DFT results

hexagonal Ba3NdRu2O9 (P63/m, #176)
functional: DFT-r2SCAN
volume: 15.2 Å³/atom
experiment: Ba3NdRu2O9 (P63/mmc): volume 14.96 Å³/atom (diffraction)

orthorhombic YSe2S (Cmcm, #63)
functional: r2SCAN+rVV10
volume: 21.9 Å³/atom